Simulation summary

Be7GeN6 (R-3m) by r2SCAN -> theoretical density 3.39 g/cm³, decomposition energy (negative if stable) 72 meV/atom, cohesive energy (E_coh) 5.25 eV per atom
rock-salt palladium hydride by r²SCAN+rVV10 -> magnetization M 0.00 Bohr magnetons per atom
Cs2SrSnBr6 (No. 87) by r²SCAN+rVV10 -> magnetization M 0.00 Bohr magnetons per atom
Tl2MoSe4 (I-42m) by r2SCAN -> electron band mass 1.04 m_0
Li2C6I (No. 160) by r²SCANh -> theoretical E_g 0.00 eV
V6RhGa (No. 200) by r²SCAN, from the Fermi surface -> average plasma frequency 2.93 eV
RbGaO2 (No. 64) by r2SCAN -> theoretical density 4.45 g/cm³, cohesive energy (E_coh) 4.31 eV per atom
LuCoNi3P2 (No. 31), wavelength: 633, thickness: 10 by PBEsol, from the optical spectrum -> Drude plasma energy ħω_p 2.64 eV
lithium gallium nitride (No. 206) by HSE06 -> theoretical E_g 3.78 eV [experiment: band gap 4.15 eV (cubic)]
Ba2AsBr (No. 166) by G0W0 from r²SCAN (with r²SCAN's spin-orbit coupling added) -> theoretical direct QP gap (G₀W₀+SOC) 2.25 eV, theoretical G0W0+SOC direct–fundamental gap difference 0.00 eV
MgRuSb (No. 129) by r²SCAN, quasi-harmonic to first order -> α_V/3 at room temperature (r2SCAN) 9.7 ppm/K, average linear thermal expansion coefficient from 300 to 1000 K calculated with r2SCAN 10.3 ppm/K, average Grüneisen parameter at room temperature (r2SCAN) 1.38, r2SCAN thermal pressure coefficient at room temperature 2.76 MPa/K
α-cesium antimony chloride (No. 164) by r²SCAN+rVV10 -> formation energy -1.72 eV per atom
β-Zr2N2S by HSE06 -> theoretical E_g 1.43 eV [experiment: Zr2N2S (P63/mmc): optical gap 2.9 eV (film, nanostructure, 99 nm, ellipsometry)]
β-zirconium nitride bromide by r²SCAN+D4, averaged at 300 K -> ⟨m_h*⟩ 1.15 m_0
gamma-MnS (P63mc) by r²SCAN+rVV10, averaged at 300 K -> ⟨m_h*⟩ 3.46 m_0
SrCu2Be3 (No. 191) by r2SCAN -> magnetization M 0.13 Bohr magnetons per atom
Ba2NF (P-3m1) by r²SCAN+rVV10 -> cell volume per atom 21.8 Å³ per atom
In2SbTe (No. 166) by r2SCAN -> theoretical E_g 0.00 eV
bismuth tantalate (No. 15) by HSE06 -> theoretical E_g 4.25 eV [experiment: BiTaO4 (phase not stated): band gap 2.7 eV]
KLiZn2As2 (No. 187) by r2SCAN -> cell volume per atom 23.0 Å³ per atom
Zr3CTe (No. 63) by r2SCAN -> theoretical density 7.28 g/cm³, decomposition energy (negative if stable) -20 meV/atom, cohesive energy (E_coh) 6.29 eV per atom, N(E_F) 0.29 per eV per atom
Ga2Si2O7 (C2/m) by a calculation of effective masses (r²SCAN on HSE06's structure, without spin-orbit coupling) -> ⟨m_h*⟩ 3.47 m_0, conduction-band density of states effective mass 0.40 m_0, smallest principal value of the conduction-band effective mass tensor 0.38 m_0, m*_e along the heaviest axis 0.46 m_0, energy separation to the next conduction band at the CBM 3.04 eV, hole density-of-states effective mass 5.79 m_0
Y2Ru2In (No. 127) by PBEsol -> ω_log 10.4 meV, London penetration depth λ_L in the clean limit 90 nm, ξ_0 (clean limit) 80 nm, Fermi-surface variation of the superconducting energy gap Δ 62 %, λ⟨ω²⟩ 115 meV²
HfZr2Al (No. 123) by PBE -> theoretical density 7.73 g/cm³, decomposition energy (negative if stable) 8 meV/atom, cohesive energy (E_coh) 5.83 eV per atom, N(E_F) 0.74 per eV per atom
Na3PO4 (Pmn21) by r2SCAN -> electronic dielectric constant 2.18
sodium tetrafluorobromate(III) (No. 140) by DD-r²SCANH with spin-orbit coupling -> smallest vertical gap relative to the band gap E_g, both from DD-r2SCANH 0.00 eV
Ba3Ti2GeO9 (P-3m1) by r2SCAN -> formation energy -3.06 eV per atom
LiPaO3 (No. 161) by HSE06 -> theoretical E_g 5.24 eV
LaRhSi2B (I4mm) by r2SCAN -> theoretical E_g 0.00 eV
Ca2PoI2 (No. 166) by HSE06+D3 -> theoretical E_g 3.03 eV
CuSiP2 (No. 122) by isotropic Eliashberg theory in r²SCAN -> r2SCAN-based critical temperature within the isotropic Migdal–Eliashberg formalism 3.1 K
CsPdBr3 (No. 12) by r²SCAN+rVV10 -> magnetization M 0.00 Bohr magnetons per atom